Calculated properties

We ran DFT-PBEsol on NiInSn [#99] (pressurized to 4 GPa) and found that its mean atomic volume is 18 Å^3/atom.
When SrMg3PbN4 [Cm] is calculated with DFT-r2SCAN, the mean atomic volume is 15 Å^3/atom.
When PbZn₇O₈ [#156] (+4.5% isotropic strain within the (0001) plane) is calculated with DFT-PBEsol, the mean atomic volume is 13 Å^3/atom.
When GaAl₄N₂P₃ [#160] (-1.6% isotropic strain within the (101̄0) plane) is calculated with BEEF-vdW, the mean atomic volume is 16 Å^3/atom.
When Rh5Mn [P-3m1] is calculated with DFT-HSE06 (remark: doubtful), the mean atomic volume is 14 Å^3/atom.
When Nb₃VN₅ [#8] is calculated with DFT-PBEsol, the mean atomic volume is 11 Å^3/atom.
We ran DFT-PBEsol on La4PtSeS2 [Imma] (Imma order with 62% unlike pairs) and found that its mean atomic volume is 26 Å^3/atom.
When Si₃N [#65] (pressurized to 3 GPa) is calculated with optPBE-vdW, the mean atomic volume is 25 Å^3/atom.
We ran DFT-r2SCAN on Sn5SiGe6 [P3m1] (-3% biaxial strain in the (0001) plane) and found that its mean atomic volume is 26 Å^3/atom.
We ran DFT-HSE06 on Sc₄PtAg₃ [#123] and found that its mean atomic volume is 20 Å^3/atom.
When C₁₀H₁₄MgN₄O₈ [#2] (+0.75% isotropic strain within the (001) plane) is calculated with r²SCAN+D3(BJ), the mean atomic volume is 9 Å^3/atom. Measurements on unstrained C10H14MgN4O8 (P-1) find a volume of 9.69 Å³/atom (293 K, diffraction).
When BaGa₂HfO₆ [#148] is calculated with DFT-r2SCAN, the mean atomic volume is 15 Å^3/atom.
When MgTiPt₆ [#123] is calculated with DFT-PBEsol, the mean atomic volume is 15 Å^3/atom.
When UCuSb [P63/mmc] is calculated with DFT-r2SCAN (remark: doubtful: this method may have relaxed the cell to another structure than the given one), the mean atomic volume is 20 Å^3/atom.
We ran r²SCANh on BaSiOSe₂ [#19] and found that its mean atomic volume is 25 Å^3/atom.
When ordered Al₀.₂₅In₀.₇₅Br₃ [#5] is calculated with HSE06+D3, the mean atomic volume is 32 Å^3/atom.